Calculated properties

rhombohedral Al$_{4}$BAs$_{4}$Sb (R3m) by SevenNet-0 (machine-learned potential) => volume 22.6 Å^3/atom
monoclinic In$_{4}$AlGaP$_{2}$As$_{4}$ (Cm), -0.75% isotropic strain within the (001) plane by HSE06 => volume 25.4 Å^3/atom
tetragonal cadmium aluminum selenide (CdAl$_{2}$Se$_{4}$) (I$\bar{4}$2m) by AM05 => volume 25.6 Å^3/atom; vs experiment: CdAl2Se4 (I-4): volume 25.20 Å³/atom (diffraction)
rhombohedral PdInO$_{2}$ (R$\bar{3}$m) by HSE12 => volume 13.8 Å^3/atom
tetragonal Mg$_{5}$ZnO$_{6}$ (P4/mmm) by PET-MAD-S 1.6 (machine-learned potential) => volume 9.4 Å^3/atom
stannite-type CuMn$_{2}$InSe$_{4}$, -1.5% isotropic strain within the (001) plane by r2SCAN => volume 24.4 Å^3/atom
YNiRh (P-6m2) by PBEsol => volume 17.7 Å^3/atom
orthorhombic LaCeIr$_{2}$Ga$_{6}$ (Amm2), +2% isotropic strain within the (001) plane by r2SCAN => volume 19.8 Å^3/atom
Li2AcGaSe3S (Cm) by SCAN0 => volume 22.9 Å^3/atom
orthorhombic InBiO$_{4}$ (Cmmm), -0.75% isotropic strain within the (001) plane by r2SCAN => volume 13.2 Å^3/atom
tetragonal CaIrRuGe$_{2}$ (I$\bar{4}$m2) by r2SCAN+rVV10 => volume 17.8 Å^3/atom
tetragonal WPt (P4/nmm) by PBEsol => volume 15.3 Å^3/atom